Q: What does PBE+D3(BJ) give for a freestanding sheet of SnTaS$_2$Se$_2$ (space group Pm, monoclinic) (1-layer slab) (remark: doubtful)?
A: The workfunction is 5.33 eV.

Task: estimate the DFT (PBEsol) result for the (010) face of Nb-Mn compound NbMn (space group Cmmm, orthorhombic) (film 6.7 angstroms in thickness).
Answer: workfunction 4.44 eV

Experiment gives TiSi2 (Fddd) a work function of 3.95 eV.
Q: What does DFT-LDA give for the (001) surface of C54 TiSi2 (space group Fddd) (10.7 Å film)?
A: The workfunction is 3.96 eV.

Q: What does r2SCAN meta-GGA give for a (001) film of PdAs2 (about 9 Å thick, with P for the outermost As)?
A: The workfunction is 4.78 eV.

Q: What does DFT (PBE) give for a film, in (10$\bar{1}$0) orientation, of palladium telluride (PdTe$_2$) (thickness ~10 Å, S replacing the outermost Te atoms)?
A: The workfunction is 5.38 eV.

Experiment gives WTe2 (Pmn21) a work function of 4.9 eV ((001) face, laser ARPES).
Q: What does DFT (PBEsol) give for a sheet of WTe2 (space group Pmn21) (2 layers)?
A: The workfunction is 4.54 eV.

Task: estimate the PBE+D3 result for a sheet of La2PI2 (space group P-3m1) (1 layer).
Answer: workfunction 4.30 eV

Q: What does DFT-LDA give for the (100) face of Ti$_3$CN$_2$ (space group C2/m, monoclinic) (film 4.5 angstroms in thickness)?
A: The workfunction is 4.08 eV.

Q: What does RPBE give for the (100) face of Au-Bi compound Au$_3$Bi (space group Pmmn, orthorhombic) (film 4.6 angstroms in thickness)?
A: The workfunction is 4.95 eV.

Task: estimate the DFT (PBEsol) result for the (100) surface of CaPd2As2 (space group I4/mmm) (4.3 Å film).
Answer: workfunction 4.17 eV

Q: What does RPBE give for the (100) face of Mn-Fe-Sn compound Mn$_2$FeSn (space group Ama2, orthorhombic) (film 4.2 angstroms in thickness)?
A: The workfunction is 4.08 eV.

Q: What does DFT (PBE) give for the (110) face of L10 FeNi (space group P4/mmm, tetragonal) (film 5.3 angstroms in thickness)?
A: The workfunction is 4.62 eV.

Task: estimate the DFT (PBE) result for the (110) face of manganese nickel oxide (MnNiO$_2$) (space group P4/mmm, tetragonal) (film 6.5 angstroms in thickness) (remark: not the ground state).
Answer: workfunction 3.68 eV

Q: What does r2SCAN meta-GGA give for a freestanding sheet of ScSbSe$_2$Te (space group R3m, rhombohedral) (3-layer) (remark: doubtful)?
A: The workfunction is 3.73 eV.

Task: estimate the DFT (PBE) result for the (100) face of FeB-type TiSi (space group Pnma, orthorhombic) (film 9.8 angstroms in thickness).
Answer: workfunction 2.98 eV

Q: What does PW91 give for the (110) face of cadmium zinc oxide (CdZnO$_2$) (space group P4/mmm, tetragonal) (film 6.8 angstroms in thickness)?
A: The workfunction is 4.55 eV.

Task: estimate the RPBE result for a film, in (110) orientation, of W (thickness ~11 Å, Ti replacing the outermost W atoms).
Answer: workfunction 4.29 eV

Task: estimate the DFT-LDA result for the (110) face of niobium arsenide (NbAs) (space group I4$_1$md, tetragonal) (film 3.6 angstroms in thickness).
Answer: workfunction 4.54 eV

Task: estimate the revPBE result for the (11-20) surface of L11 PtPd (space group R-3m) (8.2 Å film).
Answer: workfunction 4.94 eV

Q: What does BLYP give for the (001) surface of Ta2TiC3 (space group Immm) (9.4 Å film)?
A: The workfunction is 3.85 eV.

Q: What does DFT (PBE) give for the (001) face of C54 TiGe$_2$ (film 4.4 angstroms in thickness)?
A: The workfunction is 3.80 eV.

Task: estimate the DFT (PBE) result for the (10$\bar{1}$0) face of scandium hafnium silicide (ScHfSi) (space group P6$_3$/mmc, hexagonal) (film 4.0 angstroms in thickness).
Answer: workfunction 2.98 eV

Q: What does DFT (PBE) give for the (110) face of B2 FeAl (film 8.0 angstroms in thickness)?
A: The workfunction is 4.55 eV.

Task: estimate the optB88-vdW result for the (010) surface of ZrGeSi (space group Fdd2) (9.1 Å film).
Answer: workfunction 3.47 eV

As measured, the (001) surface of Ni (Fm-3m) has a work function of 5.22 eV ((001) face).
Q: What does DFT (PBE) give for the (001) face of fcc Ni (film 7.0 angstroms in thickness)?
A: The workfunction is 4.89 eV.

Q: What does PW91 give for the (001) face of hafnium palladium silicide (HfPdSi) (space group Pnma, orthorhombic) (film 15.2 angstroms in thickness)?
A: The workfunction is 3.52 eV.

Task: estimate the r²SCAN+rVV10 result for a (0001) film of Ag2In3 (about 12 Å thick).
Answer: workfunction 4.27 eV

Task: estimate the r2SCAN meta-GGA result for the (001) face of tantalum niobium silicide (Ta$_2$NbSi$_6$) (space group C222, orthorhombic) (film 13.2 angstroms in thickness).
Answer: workfunction 4.19 eV

Task: estimate the DFT (PBEsol) result for the (110) face of Pt-Ni-Ga compound PtNiGa$_2$ (space group P4/mmm, tetragonal) (film 6.4 angstroms in thickness).
Answer: workfunction 4.78 eV

In the lab, ZrN (Fm-3m) shows a work function of 3.9 eV.
Task: estimate the DFT (PBE) result for the (001) surface of rock-salt ZrN (space group Fm-3m) (13.8 Å film).
Answer: workfunction 2.36 eV

Q: What does DFT (PBE) give for the (10-10) surface of Hf2TiC3 (space group P-3m1) (8.4 Å film)?
A: The workfunction is 3.65 eV.

Q: What does WC give for a film, in (001) orientation, of Fe (thickness ~13 Å, Ta replacing the outermost Fe atoms)?
A: The workfunction is 4.44 eV.